First-principles data

DFT-PBEsol gives S substituting for N in Li2CeN2 (space group P-3m1) (1 in 12) a total spin moment ms of the cell of 1 Bohr magnetons and a largest single-site spin moment (m_max) of 0.274 Bohr magnetons.
rev-vdW-DF2 predicts that BN (space group P-6m2, #187) has a volume of 8.8 Å³ per atom. Experiment gives BN (F-43m) a volume of 5.91 Å³/atom (diffraction).
rVV10 gives a two-dimensional crystal of HfTaS2Se2 (space group Cm, #8) (1 monolayer) an energy of cleavage of 0.43 J/m².
DFT-HSE06 gives the (10-10) surface of Cu4Zn3Al2 (space group P-3m1) (10.8 Å film) a density of states within about 0.2 eV of the Fermi energy of 0.272 states/eV per atom.
DFT-r2SCAN gives a (100)-oriented surface of ThCo2P2 (space group P4/nmm, #129) (film thickness 4.0 Å) an electron affinity of 3.85 eV.
PET-OMat-S (machine-learned potential) gives La4Co2SiGe3 (space group Cm, #8) an isotropic shear modulus μ (Hill approximation) of 28.18 GPa, a polycrystalline Young's modulus (Hill) of 74.56 GPa, a max. Γ phonon freq. (computed cell) of 317.3 cm-1, a mixing energy relative to La2CoGe2 and La2CoSi2 in the C2/m structure of -9.064 meV/atom, a ν (Hill average) of 0.323 and a longitudinal sound speed in the polycrystalline material of 4.037 km s⁻¹.
DFT-HSE06 gives a Sn_Al center (10-fold site) in NiAl5 (space group I4/mcm, #140) (substituted fraction x = 1/40) a substitution energy of 1.15 eV.
DFT-r2SCAN gives a slab model of the (10-10) surface of CoPt (about 9 Å thick, with aluminum in place of the outermost platinum) a magnetization M of 1.06 μ_B/atom.
DFT-HSE06 predicts that a neutral V_As center (site 2 of 4) in In3Al3As4Sb2 (space group Cm, #8) (36 atoms per supercell) has a calculated gap between the highest occupied and lowest unoccupied levels of 0.000 eV.
BEEF-vdW gives Mn substituting for Zn (site 3 of 4) in Cd3Zn4O7 (space group Cm) (1 in 12) a total spin moment ms of the cell of 4.92 Bohr magnetons and a largest single-site spin moment (m_max) of 4.282 Bohr magnetons.
vdW-DF-cx gives a (100)-oriented surface of MoSi2-type Au2Al (film thickness 10.0 Å) a vacuum work function of 4.48 eV.
DFT-r2SCAN gives Ti2CoNiSi2 (space group Pmc21) a density of states within about 0.4 eV of the Fermi energy of 0.676 states/eV per atom and a mixing energy relative to TiCoSi and TiNiSi in the Pnma structure of 9.774 meV/atom.
DFT-HSE06 gives a (100)-oriented surface of NbMo (space group P4/nmm, #129) (film thickness 4.5 Å) a vacuum work function of 4.41 eV.
r2SCAN-L predicts that ZrTiTa2Si8 (space group Pmm2, #25) has a density of states within about 0.4 eV of the Fermi energy of 0.396 states/eV per atom.
PET-OMAD-S (machine-learned potential) predicts that a (11-20)-oriented surface of Zr2WVC4 (space group R3m, #160) (film thickness 4.7 Å) has a surface energy per unit area of 3.26 J/m².
OFR2 gives Ag3Sn2Sb2 (space group P-1, #2) (remark: doubtful: the cells may differ in a second way, such as a distortion that only some of them made, so their differences needn't come from the stated change) a volume of 23.6 Å³ per atom.
DFT-r2SCAN gives Nb3GaN (space group Cmcm, #63) a bulk elastic modulus of 220 GPa.
DFT-PBEsol gives Cs2Rb2RhO4 (space group Cm, #8) an onset of the high-absorption region (α ≥ 10/μm) of 1.784 eV, an optical reflectance for 589 nm light of 31.09 %, a RI at 589 nm of 2.288, an imaginary part of the refractive index at 589 nm of 1.572, a RI at 193 nm of 1.645 and an imaginary part of the refractive index at 193 nm of 1.169.
DFT-HSE06 gives a (010)-oriented surface of Sc2Te3 (space group C2/c, #15) (film thickness 12.2 Å) a calculated minimum vertical band gap of 1.512 eV.
DFT-PBEsol predicts that a (11-20)-oriented surface of ZnAlSbTe (space group R3m, #160) (film thickness 4.3 Å) has an ionization energy of 5.26 eV.
DFT-HSE06 gives C substituting for N in Ti2N (space group P-3m1) (1 in 9) a substitution energy of 1.94 eV.
rVV10 gives a two-dimensional crystal of LiZnCl3 (space group Cmc2_1, #36) (2 layers thick) an energy of cleavage of 0.25 J/m².
LDA+U gives PdNi2B (space group Cmcm, #63) a density of states within about 0.4 eV of the Fermi energy of 0.458 states/eV per atom.
r2SCAN+D3(BJ)+SOC predicts that a neutral V_Si center in Lu5Si3 (space group P6_3/mcm, #193) (32 atoms per supercell) has a density of states within about 0.4 eV of the Fermi energy of 0.544 states/eV per atom.